DFT results

Crystal  Space group  System  Method  Remark  Calculated band gap [eV]  experiment
Tl2CdPbS4  No. 132  -  DFT-HSE06  -  0.00  -
Nb4P5  I4/m  -1% biaxial strain in the (001) plane  GAM  -  0.00  -
RuRh4Ni  No. 38  -  DFT-PBEsol  -  0.00  -
CoNi3Ge2  No. 99  -  DFT-r2SCAN  -  0.00  -
Mg4Zn4S7Se  No. 156  -  GLLB-SC  -  3.60  -
Pd9Ni2Au  P4/mmm  at 12 GPa  DFT-r2SCAN  -  0.00  -
SrCa3Po4  No. 221  +0.5% biaxial strain parallel to (110)  HSEsol  -  2.08  -
CdHgSSe  No. 156  -1.6% biaxial strain parallel to (0001)  DFT-HSE06  -  0.72  -
V10Ru  No. 12  +2% biaxial strain parallel to (001)  DFT-HSE06  -  0.00  -
SnPtSSe3  P3m1  +1.5% shear strain between [0001] and [11-20]  r2SCAN+D3(BJ)  -  0.47  -
Ge6S3Se2Te  No. 8  -2.4% biaxial strain parallel to (001)  DFT-HSE06  doubtful: the gap is so narrow that the bands may be crossed or inverted  0.12  -
Cd4Hg2SeTe5  Cm  -  M08-HX  -  3.11  -
rhombohedral Sb2Te3  No. 166  [11-20]–[1-100] shear strain: +1.2%  HSE06+D3  -  0.36  unstrained Sb2Te3 (R-3m): band gap = 0.3 eV (300 K)
B1 ZrN  -  [001]–[110] shear strain: +1.5%  DFT-HSE06  -  0.00  unstrained ZrN (Fm-3m): band gap = 0 eV (a metal, no gap)
Mn2N  No. 194  -  DFT-HSE06  -  0.00  -
CoP2O6  No. 162  -  DFT-HSE06  not the ground state  4.84  -
DyRuNi  No. 74  -1.2% biaxial strain parallel to (100)  DFT-PBEsol  -  0.00  -
Ba2Ga3Al4Ge  No. 115  +1.5% biaxial strain parallel to (001)  r2SCAN+SOC  -  0.00  -
hexagonal LiO  -  -  DFT-HSE06  -  4.61  optical gap = 3.0 eV (powder, 295 K, UV/Vis diffuse reflectance)
C12H16Cl2AuN4O2  P-1  +0.8% biaxial strain in the (001) plane  HSE06+D3(BJ)  -  0.00  -
chalcopyrite CuInTe2  -  -  DFT-HSE06  -  1.03  band gap = 0.95 eV
ZnGeAs2  No. 160  -  rSCAN  -  0.00  ZnGeAs2 (I-42d): band gap = 1.16 eV (thermal gap, extrapolated to 0 K, conductivity)
Ti6Al2O  No. 164  P = 6 GPa  DFT-HSE06  -  0.00  -
In3GaAl2Sb5P  Cm  -  DFT-HSE06  -  0.90  -